Computed values

Sn replacing Sb in Ga4GeSb2Se (I-42m, #121) (1 in 10) was studied in BLYP (remark: doubtful: it includes the strain energy of another functional's geometry), where its substitution energy E_sub equals 0.8 eV. Within SG4, the Nb2IrCo3 (10-10) surface (P6_3/mmc, #194) (8.2 Å film) is found to have a theoretical energy gap of 0.0 eV. Within PBEsol, GaAl2As3 (Cmc2_1, #36) (remark: without LO-TO splitting) is found to have a highest-frequency Γ mode without LO–TO splitting of 355 cm-1. Within PBEsol, In replacing Ge (site 3 of 4) in SnGe4Si7 (Cm, #8) (1 in 12) (remark: doubtful) is found to have a substitution energy E_sub of 0.9 eV. The (10-10) surface of Cs2SrMnBr6 (P-3m1) (13.3 Å film) was studied in PBEsol, where its maximum local spin moment equals 4.470 μ_B. Si replacing Li (site 3 of 3) in Li7TaO6 (R3, #146) (3.57% Si) was studied in LDA, where its total spin moment per cell equals 1 μ_B. Within r2SCAN, a neutral missing Ag atom (site 6 of 6) in Pt5Ag6 (Cm, #8) (33-atom cell) is found to have an average nearest-neighbor outward relaxation at the defect site of -0.044 Å and a maximum host-atom displacement Δr_max of 0.104 Å. A neutral Sc interstitial in ScAg8 (I4/mmm, #139) (27-atom cell, Ag-rich) was studied in r²SCAN+SOC (remark: doubtful: it includes the strain energy of another functional's geometry), where its formation enthalpy equals 4.4 eV. Experimentally, La2S3 (Pnma) has a volume of 25.78 Å³/atom (diffraction). La2S3 (R-3c, #167) was studied in rSCAN, where its volume per atom equals 30 Å^3/atom. Within r²SCAN+SOC, a neutral missing Al atom in RuPtZnAl (F-43m, #216) (32-atom cell) is found to have a density of electronic states g(E) within roughly 0.4 eV on either side of the Fermi level of 0.462 states/eV per atom. Within vdW-DF2, the CdGa2GeO6 (001) surface (C2/c, #15) (5.2 Å film) is found to have a VBM depth below vacuum of 7.2 eV. Ga3AlSiO8 (Cm, #8) was studied in AM05, where its theoretical widest band gap in the vicinity of the Fermi level equals 3.046 eV and its theoretical energy separation between the highest filled and lowest empty states equals 3.046 eV. Within PET-MAD-S 1.6 (machine-learned potential), MgZn2Al2 (I4/mmm, #139) is found to have a Voigt–Reuss–Hill shear modulus of 26.47 GPa, an aggregate Young's modulus Y (VRH) of 70.70 GPa, a C11 of 93.57 GPa, a C12 of 73.40 GPa, a C13 of 38.12 GPa and a C33 of 161.1 GPa. The (10-10) surface of AuCoS2 (R-3m) (3.8 Å film) was studied in HSE06, where its maximum local spin moment equals 1.206 μ_B. Au substituting for Cu (next to 2 Al, 8 Cu and 2 Ni) in NiCu6Al (P4/mmm) (1 in 24) was studied in SG4, where its density of electronic states g(E) within roughly 0.4 eV on either side of the Fermi level equals 0.384 states/eV per atom. Within PBEsol, the Mo3Co2NiSi3 (11-20) surface (P3m1, #156) (3.8 Å film) is found to have a work function of 4.4 eV.